Calculated properties

| Crystal | Space group | System | Method | Remark | Result | experiment |
|---|---|---|---|---|---|---|
| La-Rh-Ga compound La2Rh2Ga | #64 | (110) surface plane, 10.1 Å thick film | r²SCAN+SOC | - | work function 3.08 eV | - |
| HfTi2Ge2 (hafnium titanium germanide) | #127 | - | mBEEF | - | density of states within about 0.4 eV of the Fermi level 0.724 states/eV per atom | - |
| Zn8S7Se | P-4m2 | Cd substituting for Zn (site 2 of 4), 12.5% Cd | HSE06 | doubtful | change in volume per atom 3.157 % | - |
| HgZn4S3Se2 | Imm2 | (100) surface, 3.9 Å film | PBEsol | - | ionization energy 5.69 eV | - |
| K2AgSb | Cmcm | Se substituting for Sb, 12.5% Se | HSE06 | doubtful | net spin moment of the cell 0.250 μB; largest spin moment on one atom 0.010 μB | - |
| Mn2CuAs2O8 | P-1 | (001) surface, 18.5 Å film | r²SCAN+rVV10 | - | net magnetic moment 0.85 μB/atom | - |
| GdCuO2 | R-3m | (11-20) surface, 3.6 Å film | SevenNet-l3i5 (machine-learned potential) | - | surface energy 0.71 J/m2 | - |
| Nb-Ni-Au compound Nb6NiAu | #200 | - | r2SCAN | - | density of states within about 0.4 eV of the Fermi level 1.135 states/eV per atom | - |
| Hg2TeBr3 | #14 | neutral missing Te atom, cell size N_atoms = 24 | r²SCAN+rVV10 | - | calculated widest gap near the Fermi level 1.899 eV; calculated gap between filled and empty levels 1.899 eV | undoped Hg2TeBr3 (P21/c): band gap 2.03 eV (optical absorption edge) |
| Sb2AsS2 | #12 | Zn-for-Sb substitution (3-fold site), substituted fraction x = 1/12 | vdW-DF-cx | doubtful: it includes the strain energy of another functional's geometry | substitution energy 0.85 eV | - |
| La-Y-In compound LaYIn6 | #123 | Tl-for-In substitution (next to 8 In, 2 La and 2 Y), substituted fraction x = 1/24 | r²SCAN+D3(BJ) | - | density of states within about 0.4 eV of the Fermi level 0.426 states/eV per atom | - |
| Sr4N2HBr | R-3m | O substituting for N, 1 in 8 | r2SCAN | doubtful: the moment doesn't fit the electron count, so bands are partly filled on this k-mesh | net spin moment of the cell 0.586 μB; largest spin moment on one atom 0.022 μB | - |
| AlCl3 (aluminum chloride) | #148 | - | r²SCAN+D3(BJ) | - | highest zone-centre vibration of the computed cell 450.7 cm⁻¹ | - |
| CdInGaSe2Te2 | #5 | neutral Ga-on-In antisite defect, cell size N_atoms = 35 | HSE06 | - | mean outward shift of the defect site's first shell of neighbours -0.158 Å; largest shift of a host atom 0.167 Å | - |
| NaAuSe2 (sodium gold selenide) | #14 | (010) surface plane, 8.4 Å thick film | PBEsol | - | electron affinity 4.43 eV | - |
| Zr3WN6 (zirconium tungsten nitride) | #36 | neutral missing Zr atom (site 2 of 2), 40-atom cell, chemical potentials of the pure elements | PBEsol | - | formation energy 7.71 eV | - |
| Mg-Ag-In compound Mg2Ag3In | #65 | - | HSE06 | - | density of states within about 0.4 eV of the Fermi level 0.217 states/eV per atom | - |
| Ca-La-Ag compound CaLa4Ag5 | #123 | - | BLYP | - | density of states within about 0.2 eV of the Fermi level 1.026 states/eV per atom | - |
| CrRhAs | P-62m | (10-10) surface, 22.1 Å film | AM05 | not the ground state; doubtful: it includes the strain energy of another functional's geometry | surface energy 1.64 J/m2 | - |
| LaCoNiAs2 (lanthanum cobalt nickel arsenide) | #119 | (100) surface plane, 6.1 Å thick film | r2SCAN | doubtful: it includes the strain energy of another functional's geometry | surface energy 1.28 J/m2 | - |
| Au-Ag-Sn compound AuAg12Sn3 | #38 | Ga-for-Sn substitution (site 1 of 2), substituted fraction x = 1/6 | r²SCAN+SOC | - | density of states within about 0.4 eV of the Fermi level 0.285 states/eV per atom | - |
| Sc-Ni-Al compound ScNi5Al4 | #123 | Mn-for-Ni substitution (14-fold site), substituted fraction x = 1/20 | r2SCAN | - | substitution energy 1.21 eV | - |
| Ag-Cu-Al compound AgCu3Al3 | #160 | Sn-for-Al substitution (next to 3 Ag and 9 Al), 8.33% Sn-doped | r2SCAN | - | density of states within about 0.4 eV of the Fermi level 0.287 states/eV per atom | - |
| Y2SiS | #141 | - | PBEsol | - | bulk modulus 82 GPa | - |